Computed values

crystal & symmetry & system & theory & remark & maximum zone-center phonon frequency (no LO-TO splitting) [1/cm] & observed \\
\hline
Li$_{3}$LaBi$_{2}$ & P-3m1 & biaxially strained by +1% in the (0001) plane & PBE+D3(BJ) & without LO-TO splitting & 371 & - \\
Mo6RhPt & P4/mmm & - & PET-MAD-S 1.6 (machine-learned potential) & without LO-TO splitting & 214 & - \\
Pb5Zr3Hf2O15 & R3m & - & MACE-MPA-0 (machine-learned potential) & without LO-TO splitting & 747 & - \\
Ru & - & at p = 4 GPa & PET-MAD-S 1.6 (machine-learned potential) & without LO-TO splitting & 239 & - \\
Li2TaNbO6 & R-3 & +3% biaxial strain in the (0001) plane, other dimensions held & MACE-MPA-0 (machine-learned potential) & without LO-TO splitting & 852 & - \\
Mg$_{2}$TiO$_{4}$ & P-3m1 & at the lattice parameters of Mg$_{2}$SiO$_{4}$ & MACE-MPA-0 (machine-learned potential) & without LO-TO splitting & 781 & unstrained Mg2TiO4 (alloy, Fd-3m): highest zone-centre phonon = 728 cm⁻¹ (Raman spectroscopy) \\
ordered In$_{0.25}$Al$_{0.75}$N & P3m1 & at p = 10 GPa & PBEsol & without LO-TO splitting & 854 & - \\
MoSeTe & - & 2D sheet, in-plane strain: +4.8%, biaxial & MACE-MPA-0 (machine-learned potential) & without LO-TO splitting & 276 & - \\
CaMnPBr & P4/mmm & - & MACE-MPA-0 (machine-learned potential) & not the ground state; without LO-TO splitting & 297 & - \\
CuAu-ordered Ga$_{0.5}$Al$_{0.5}$As & - & +2% [001] uniaxial strain, lateral dimensions fixed & GFN1-xTB (tight binding) & without LO-TO splitting & 320 & - \\
Na$_{2}$Sb$_{2}$TeSe$_{3}$ & Pm & biaxially strained by -1% in the (001) plane & PBEsol & without LO-TO splitting & 191 & - \\
Mo$_{2}$CoPdSi$_{2}$ & R-3m & - & LDA & without LO-TO splitting & 326 & - \\
ordered AlAs$_{0.5}$Sb$_{0.5}$ & P-4m2 & - & MACE-MPA-0 (machine-learned potential) & without LO-TO splitting & 310 & - \\
HfGeO$_{4}$ & Cmmm & +3% biaxial strain in (001), no Poisson relaxation & LDA & without LO-TO splitting & 744 & - \\
CsCl-type YRh & - & - & LDA & without LO-TO splitting & 148 & - \\
PtAlPb & Imma & - & PET-OMat-S (machine-learned potential) & without LO-TO splitting & 237 & - \\
Al$_{2}$O$_{3}$ & R-3 & ε_[0001] = +2%, uniaxial & PBE+D3(BJ) & without LO-TO splitting & 717 & unstrained Al2O3 (corundum, R-3c): highest zone-centre phonon = 751 cm⁻¹ (ceramic, Raman backscattering) \\
NaCl-type ZrS & - & - & PET-OMAD-S (machine-learned potential) & without LO-TO splitting & 264 & - \\
Sc$_{2}$YAlO$_{6}$ & R3 & - & SevenNet-l3i5 (machine-learned potential) & without LO-TO splitting & 653 & - \\
DyNbS$_{4}$ & I-4m2 & - & MACE-MPA-0 (machine-learned potential) & without LO-TO splitting & 314 & - \\
Zr4S2Se3Te3 & P3m1 & - & PBE+D3(BJ) & without LO-TO splitting & 307 & - \\
ordered Mg$_{0.5}$Hg$_{0.5}$S & P-4m2 & biaxially strained by -1.2% in the (001) plane & PBEsol & without LO-TO splitting & 348 & - \\
Bi$_{2}$Te$_{3}$ & - & 2D sheet, in-plane strain: +2%, biaxial & PBEsol & without LO-TO splitting & 141 & - \\
Zn2SeTe & P3m1 & - & PBEsol & without LO-TO splitting & 212 & - \\